First-principles data

At the rev-vdW-DF2 level, AlB5N6 (space group Amm2) (at 3 GPa) (remark: doubtful) shows a direction-averaged hole mass m_h (harmonic mean) of 1.138 m_0.
According to MACE-MPA-0 (machine-learned potential), CeAsO4 (space group I41/a) has a mean atomic volume of 13.3 Å^3/atom. Experiment gives CeAsO4 (P21/c) a volume of 13.64 Å³/atom (293 K, diffraction).
According to PBE+D3, zinc blende SZn (+1.5% biaxial strain parallel to (001)) has a calculated E_gap of 1.97 eV. In the lab, unstrained SZn (zinc blende, F-43m) shows a band gap of 3.7 eV.
At the PBEsol level, BaILuO2 (space group #63) (remark: doubtful) shows a ⟨d_NN⟩ (Lu site, 4-fold coordination) of 2.130 Å.
According to r2SCAN, Ag2Ta (space group #139) (under 9 GPa) has a DOS within ~0.2 eV of E_F of 0.618 states/eV per atom and an avg. Fermi velocity v_F of 6.263 10⁵ m/s.
At the optB88-vdW level, Ni2In-type Cu2In (remark: doubtful: it includes the strain energy of another functional's geometry) shows a ΔE_f of 0.10 eV atom⁻¹. When Cu2In (P63/mmc) is measured, the formation enthalpy is -0.0829 eV/atom (η).
According to Stillinger-Weber (force field), zinc-blende HgSe (space group F-43m) (+4.5% biaxial strain in the (001) plane) (remark: without LO-TO splitting) has a top zone-centre optical mode of 210 1/cm. As measured, unstrained HgSe (F-43m) has a highest zone-centre phonon of 133 cm⁻¹ (90 K, Raman scattering).
At the r2SCAN level, AuCu3-type YSn3 (space group Pm-3m) (-3.6% uniaxial strain along [111]) shows an avg. Fermi velocity v_F of 7.411 10⁵ m/s, an E_strain of 7.083 meV/atom and a σ_uniaxial (tensile > 0) of -2.575 GPa.
According to WC, Co3Pd (space group #166) (-1.5% biaxial strain parallel to (0001)) has a calculated E_gap of 0.00 eV.
According to r²SCAN+D3(BJ), C4Ge3Si (space group #215) (under uniaxial strain of +2% in the [001] direction) has a mean atomic volume of 11.5 Å^3/atom.
According to PBEsol, a sheet of PSi has an ionization potential (IP) of 5.78 eV.
According to LAK, KScZr2O6 (space group Pmm2) has a CBM effective mass of 0.83 m_0.
According to MACE-MPA-0 (machine-learned potential), Hf2CoNi3Si4 (space group C222) (-2% uniaxial strain along [100]) has an E_strain of 3.754 meV/atom and a σ_uniaxial (tensile > 0) of -4.544 GPa.
According to MS2, a sheet of MoNbS2Se2 (remark: doubtful) has a workfunction of 5.79 eV.
At the r2SCAN level, AgFeNdSi3 (space group #187) shows a DOS spin polarization near E_F of 7.56 % and a largest atomic spin magnetic moment of 2.992 Bohr magnetons.
According to PBE, BN2Ru (space group #187) has a density of states at the Fermi level of 0.286 states/eV per atom and an avg. Fermi velocity v_F of 5.199 10⁵ m/s.
At the LDA level, BaO6SrZr2 (space group #123) shows a ΔE_f of -3.79 eV atom⁻¹.
According to PBE, GeSbScSe2Te2 (space group #119) (+2.4% strain along the [001] axis, no transverse cell relaxation) has an E_strain of 5.222 meV/atom and a σ_uniaxial (tensile > 0) of 2.343 GPa.
At the PBE level, CO2 (space group #154) (under 7.5 GPa) shows a CBM effective mass of 1.10 m_0.
According to PBE, a sheet of BrGe2P (uniaxial strain of -2.4% parallel to the shortest primitive vector) has a CBM effective mass of 0.49 m_0.
According to PBE, AgAlB4C4 (space group #10) (under uniaxial strain of +0.5% in the [001] direction) has a mean atomic volume of 9.7 Å^3/atom.
According to MACE-MPA-0 (machine-learned potential), O9Sr3Ti2Zr (space group #123) (remark: without LO-TO splitting) has a top zone-centre optical mode of 801 1/cm.
According to revTPSS, Ta3NbC4 (space group Cmmm) (-2% uniaxial strain along [010]) has a DOS within ~0.2 eV of E_F of 0.325 states/eV per atom.
According to PBEsol, Sn7S2Se5 (space group R-3m) has a calculated E_gap of 0.00 eV.